[r2SCAN+rVV10] TaNi3 in Pm-3n, no. 223: E_form = -0.25 eV/atom
[GGA-PBEsol] AgIn2AsS2 in I-4m2, no. 119, 1 GPa: minimum optical phonon frequency ω_min at the Γ point (imaginary modes negative) = 34.83 cm-1
[r²SCAN] KYS2 in R-3m, no. 166, +1% isotropic strain within the (11-20) plane: unit-cell parameter c = 22.16 Å, ρ = 3.036 g/cm^3, average nearest-neighbor distance = 2.878 Å, shortest K–neighbor distance in the first coordination shell = 3.208 Å, longest K bond length in the first coordination shell = 3.231 Å, strain perpendicular to the (11-20) plane = -0.496 %; vs lab value: unstrained KYS2 (R-3m): c = 21.884 Å (X-ray diffraction)
[HISS] FeS in P4/nmm, no. 129: density of electronic states g(E) within roughly 0.2 eV on either side of the Fermi level = 0.297 states/eV per atom, ⟨v_F⟩ = 4.816 10⁵ m/s